CdNaBr3 (R-3) was studied in HLE17, where its calculated minimum direct band gap equals 4.101 eV.
TaAs2 (tantalum diarsenide) (C2/m) (uniaxial strain ∥ [010]: +3%) was studied in PBEsol, where its mean atomic volume equals 18 Å3/atom.
Co3Sb (Pm-3m) was studied in HSE06 (remark: doubtful), where its calculated energy gap equals 0.5 eV.
Within HSE06+D3, CO2 (R-3m) (at 0.5 GPa) (remark: doubtful: two programs disagree under rVV10) is found to have a unit-cell parameter c of 5.366 Å and a change in cell volume of -6.273 %.
YCa2SrTe4 (P2/m) was studied in r²SCAN+SOC, where its mean atomic volume equals 33 Å3/atom.
Within GAM, HfTa2S4Te2 (P3m1) is found to have an electronic density of states near the Fermi level (within about 0.2 eV) of 0.818 states/eV per atom.
Within HSE06, SiO2 (silica) (C2/m) is found to have a calculated minimum direct band gap of 7.864 eV. In experiments on SiO2 (P42/mnm), the optical gap is 8.75 eV (single crystal, 290 K, optical absorption threshold).
Within PET-OMAD-S (machine-learned potential), Sn3Rh6SrAs (P-6m2) (under +6.75% shear between [11-20] and [1-100]) is found to have an E(ε) − E(0) of 14.17 meV/atom and a shear component of the stress tensor of 3.780 GPa.
21H-silicon carbide (+2% equibiaxial strain in (0001)) was studied in HSE06, where its lattice strain perpendicular to the (0001) planes equals -0.384 %.
Within LAK, Rh4TiMg3 (P4/mmm) (+3.6% [001] uniaxial strain, lateral dimensions fixed) is found to have a calculated energy gap of 0.0 eV.
Sn3PdAu3 (R-3) was studied in r2SCAN, where its electronic density of states near the Fermi level (within about 0.4 eV) equals 0.374 states/eV per atom.
BiSrPO6 (P312) was studied in r2SCAN, where its compression modulus equals 109 GPa.
Within HSE03, Sr4Ba2N3H3 (C2/m) (+1% equibiaxial strain in (010)) is found to have a calculated energy gap of 2.4 eV.
Within LDA, VFeAs2 (Pmc21) (spins parallel) is found to have a magnetic moment of 0.2 μB/atom.
Within PET-OMat-S (machine-learned potential), Ni7Pt2Mn2 (C2/m) is found to have a mean atomic volume of 12 Å3/atom.
cubic niobium-tin (-2% equibiaxial strain in (110)) was studied in HSE12s, where its calculated energy gap equals 0.0 eV. Measurements on unstrained Nb3Sn (A15, Pm-3n) find a band gap of 0 eV (a metal, no gap).
Within PET-OMat-S (machine-learned potential), AlCo3Mo2 (P4/mmm) is found to have a Debye temperature (elastic) of 519.6 K.
B8 barium oxide was studied in r²SCANh, where its calculated energy gap equals 3.6 eV. Experimentally, BaO (phase not stated) has a band gap of 3.8 eV (123 to 303 K).
Hf3AuCu2Zn3 (P-62m) was studied in WC, where its electronic density of states near the Fermi level (within about 0.2 eV) equals 0.667 states/eV per atom.
Within r2SCAN, NaAlSiSe4 (I-4) (on the lattice of AgAlSiSe4) (remark: doubtful) is found to have a hole effective mass m_h* harmonically averaged over directions of 1.334 m_e.
Within SevenNet-0+D3(BJ) (machine-learned potential), AlBiO3 (R3m) is found to have a formation enthalpy of -2.2 eV per atom.
I (I4/mmm) (at 4 GPa) was studied in r²SCAN+D3(BJ), where its electronic density of states near the Fermi level (within about 0.2 eV) equals 0.440 states/eV per atom and its average electron speed at the Fermi level equals 13.59 10⁵ m/s.
Within HSE06, Pt2Ta3ZrGe4 (Cm) (uniaxial strain ∥ [001]: -1%) is found to have a calculated energy gap of 0.0 eV.
Within PBEsol, NiPt4Fe5 (P4/mmm) is found to have an electronic density of states near the Fermi level (within about 0.2 eV) of 0.689 states/eV per atom, a degree of spin polarisation around E_F of -40.51 %, a Voigt–Reuss–Hill shear modulus of 109.9 GPa, an E_VRH of 284.1 GPa, an elastic stiffness c11 of 452.1 GPa and an elastic stiffness c12 of 86.18 GPa.